First-principles data

compound	space group	case	theory	remark	highest zone-center phonon [cm-1]	experiment
Al₂Ga₂N₃P	Pm, monoclinic	-	PET-MAD-S 1.6 (machine-learned potential)	without LO-TO splitting	663	-
PdCoRu₂	P4/mmm, tetragonal	-	PET-OMat-S (machine-learned potential)	without LO-TO splitting	207	-
Mo10Ge3Si3	Fmm2	-	PET-OMat-S (machine-learned potential)	without LO-TO splitting	412	-
ordered K₀.₅Na₀.₅H	P4/mmm, tetragonal	[110]–[001] shear strain: +3%	BLYP+D3(BJ)	without LO-TO splitting	914	-
SnZrMg₂O₆	Fm-3m, cubic	-	MACE-MPA-0 (machine-learned potential)	without LO-TO splitting	872	-
CdI2-type hafnium(IV) selenide	-	(0001) biaxial strain, ε = -3%	MACE-MPA-0+D3(BJ) (machine-learned potential)	without LO-TO splitting	226	-
Ga₄Al₂P₃Bi₃	P-4m2, tetragonal	-	SevenNet-0 (machine-learned potential)	doubtful: it relaxed to a cell whose proportions differ from the given one's by over 8%; without LO-TO splitting	384	-
SnTlLiP₂	P-4m2, tetragonal	-	MACE-MPA-0 (machine-learned potential)	without LO-TO splitting	273	-
Sc3InAl2N6	P3m1	at 4 GPa	PET-OMAD-S (machine-learned potential)	without LO-TO splitting	701	-
AlIn₄BAs₆	C222, orthorhombic	-	PET-OMAD-S (machine-learned potential)	without LO-TO splitting	499	-
ordered PbHf₀.₅Zr₀.₅O₃	P4/mmm, tetragonal	-	MACE-MPA-0 (machine-learned potential)	without LO-TO splitting	740	-
AgCaAs	P-62m, hexagonal	(0001) biaxial strain, ε = -0.8%	PBE+D3(BJ)	without LO-TO splitting	248	-
CoTiLu₂O₆	Fm-3m, cubic	-	SevenNet-l3i5 (machine-learned potential)	without LO-TO splitting	766	-
L21 InCu₂Lu	-	15 GPa	DFT (r2SCAN)	without LO-TO splitting	200	-
Sn₇In₅	I4mm, tetragonal	-	PET-MAD-S 1.6 (machine-learned potential)	without LO-TO splitting	149	-
indium(II) sulfide (InS)	P6₃/mmc, hexagonal	in the InSe lattice	PET-OMAD-S+D3(BJ) (machine-learned potential)	without LO-TO splitting	271	unstrained InS (Pnnm): highest zone-centre phonon 317.6 cm⁻¹ (single crystal, 300 K, Raman scattering)